With LDA, we obtain for 2H delafossite copper(I) gallium oxide (+1% biaxial strain in the (11-20) plane) a CBM effective mass of 0.47 m0.
Calculations on Sr2NbZrO6 (space group P4/mmm) with MACE-MPA-0 (machine-learned potential) yield a frequency of the lowest Γ-point optical mode (negative values denote imaginary frequencies) of -80.52 cm⁻¹.
Calculations on gallium monophosphide (GaP) (space group P6_3/mmc) (at 1.5 GPa) with r2SCAN+rVV10 yield an average volume per atom of 23 Å³/atom. In experiments on GaP (F-43m) at ambient pressure, the volume is 20.24 Å³/atom (diffraction).
Calculations on PtNiGe2 (platinum nickel germanide) (space group Pmc2_1) with PBE yield a DOS within ~0.2 eV of EF of 0.320 states/eV per atom.
With r2SCAN, we obtain for ZrNb3C2N2 (space group P-3m1) (P-3m1 order with 12% unlike pairs) a mass per unit volume of 7.761 g/cm3, an average nearest-neighbor distance of 2.231 angstrom, an a-axis length of 3.084 angstrom and a lattice constant c of 21.92 angstrom.
Calculations on HfVCN (space group P4/mmm) (-2% biaxial strain in the (001) plane) with PBE yield a DOS within ~0.2 eV of EF of 0.610 states/eV per atom and a mean in-plane stress σ∥ (positive = tensile) of -13.45 GPa.
Calculations on SrSnF4 (strontium tin fluoride) (space group P4/nmm) with HSE06@PBE yield a calculated minimum vertical band gap of 4.476 eV.
With RPBE, we obtain for AuCdPb8 (space group C222) (remark: doubtful) a DOS within ~0.2 eV of EF of 0.509 states/eV per atom.
Calculations on Fe2CoNiB4 (space group Pm) with PBE yield a DOS within ~0.2 eV of EF of 0.464 states/eV per atom, an electron spin polarization in an energy window around EF of -57.03 % and a largest on-site spin moment of 0.908 μ_B.
With PET-OMAD-S (machine-learned potential), we obtain for LaZn2 intermetallic (space group Imma) (remark: doubtful: it relaxed to a cell whose proportions differ from the given one's by over 8%) an average volume per atom of 20 Å³/atom. When LaZn2 (Imma) is measured, the volume is 23.00 Å³/atom (diffraction).
With PBEsol, we obtain for a two-dimensional crystal of ScGe2SbS5 (+2% biaxial strain in its plane) (remark: doubtful) a CBM depth below vacuum of 5.8 eV.
Calculations on ordered Hf0.5Zr0.5Si (space group Cmmm) with PBE yield a mass per unit volume of 7.526 g/cm3, an average nearest-neighbor distance of 2.728 angstrom, an a-axis length of 3.913 angstrom, a b-axis length of 4.816 angstrom, a lattice constant c of 7.631 angstrom and a ⟨dNN⟩ (Zr site, 12-fold coordination) of 2.975 angstrom.
With PBEsol, we obtain for a two-dimensional crystal of copper dichloride (CuCl2) a DOS within ~0.2 eV of EF of 0.968 states/eV per atom and a largest on-site spin moment of 0.000 μ_B.
Calculations on NaCl-type indium(II) telluride (-2% uniaxial strain along [001]) with PBE+D3(BJ) yield an average volume per atom of 30 Å³/atom. Experiment gives unstrained InTe (Fm-3m) a volume of 29.22 Å³/atom (diffraction).
Calculations on Ti4CoAlN2 (titanium cobalt aluminum nitride) (space group P-6m2) (+3% uniaxial strain along [0001], other dimensions held) with SCAN yield a DOS within ~0.2 eV of EF of 0.775 states/eV per atom.
Calculations on LiLaO2 (lithium lanthanum oxide) (space group P4/mmm) with PBE+D3(BJ) (remark: doubtful) yield an ε∞ (isotropic average) of 4.730 and a static refractive index n(0) averaged over directions of 2.175.
With PBE, we obtain for Al4AsPTe3 (space group P-6m2) an average volume per atom of 27 Å³/atom.
Calculations on NiPt3Ge2Si2 (space group Pm) with LDA (remark: doubtful: it includes the strain energy of another functional's geometry) yield a ΔHf of -0.6 eV atom⁻¹.
With PBE, we obtain for a sheet of ReTe2 a frequency of the lowest Γ-point optical mode (negative values denote imaginary frequencies) of 120.4 cm⁻¹.
Calculations on ReMo3S4Te4 (space group Pm) (+0.8% biaxial strain in the (001) plane) with r2SCAN+D3(BJ) yield a DOS within ~0.4 eV of EF of 0.317 states/eV per atom, an energy relative to the unstrained structure of 1.709 meV per atom and a mean in-plane stress σ∥ (positive = tensile) of 1.617 GPa.
With GW (G₀W₀@PBEsol), we obtain for ordered KTa0.5Nb0.5O3 (space group Fm-3m) a calculated minimum vertical band gap of 3.015 eV.
Calculations on barium calcium tungsten oxide (Ba2CaWO6) (space group Fm-3m) (+1.6% biaxial strain in the (001) plane) with PET-MAD-S 1.6 (machine-learned potential) yield an energy relative to the unstrained structure of 6.027 meV per atom and a mean in-plane stress σ∥ (positive = tensile) of 3.991 GPa.
Calculations on LuAlN2 (lutetium aluminum nitride) (space group P4/mmm) with PW91 yield a calculated band gap Eg of 0.5 eV.
With PBE, we obtain for ScInGa2O6 (scandium indium gallium oxide) (space group R3) (remark: doubtful) a direction-averaged hole mass mh (harmonic mean) of 1.897 m0.
With rev-vdW-DF2, we obtain for CoCl2 (space group C2/m) (remark: not the ground state) a ΔHf of -0.7 eV atom⁻¹. Experimentally, CoCl2 (R-3m) has a formation enthalpy of -75.8 kcal/mol, or -1.1 eV/atom (298 K).
With PBE, we obtain for CuAu-ordered Ga0.5Al0.5As (space group P-4m2) a calculated band gap Eg of 0.8 eV.
Calculations on δ2-molybdenum mononitride (+2% biaxial strain in the (0001) plane, other dimensions held) with PBEsol (remark: doubtful) yield an energy relative to the unstrained structure of 19.14 meV per atom.
With PBEsol, we obtain for GaAl2P2Sb (space group Imm2) a frequency of the lowest Γ-point optical mode (negative values denote imaginary frequencies) of 67.06 cm⁻¹.
Calculations on β-Si3N4 (space group P63/m) with PET-OMat-S (machine-learned potential) yield an elastic tensor component C44 of 95.12 GPa, a Poisson's ratio νH in the Hill approximation of 0.282, a Vickers hardness (empirical model) of 17.79 GPa, a longitudinal sound velocity vl (polycrystalline) of 11.13 km/s, an aggregate shear-wave velocity VS of 6.130 km/s and an elastic-constant Debye temperature TD of 925.4 K. In experiments on Si3N4 (P63/m), the C44 is 106 GPa (β, pressureless sintered polycrystal, single-crystal constants derived from X-ray elastic constants via Kröner model, X-ray diffraction), the Poisson's ratio is 0.28 (ceramic, hot-pressed, 97% Si3N4 with additives), the Vickers hardness is 1530 kgf/mm² (β, ceramic, hot-pressed at 2023 K, grain size 0.63 um) and the longitudinal speed of sound is 10600 m/s (β, ceramic, sintered, acicular grains in fine-grained matrix). In experiments on Si3N4 (phase not stated), the transverse speed of sound is 6.25 km/s (ceramic) and the Debye temperature is 1150 K.
With PBE, we obtain for MgZn5O6 (magnesium zinc oxide) (space group Cm) (+2.4% uniaxial strain along [001]) a direction-averaged hole mass mh (harmonic mean) of 0.565 m0, an energy relative to the unstrained structure of 2.293 meV per atom and a uniaxial stress σ (positive in tension) of 2.628 GPa.
Calculations on a two-dimensional crystal of ordered Ga2Se1.5Te1.5 (on the lattice of Sb4Se3Te3) with r2SCAN yield an average nearest-neighbor distance of 2.549 angstrom, a height difference Δz between the highest and lowest atoms of 7.505 angstrom and a ⟨dNN⟩ (Ga site, 6-fold coordination) of 2.881 angstrom.
With PBE+U, we obtain for GdCo2Pb9 intermetallic (space group P6/mmm) an a-axis length of 9.406 angstrom and a lattice constant c of 4.466 angstrom.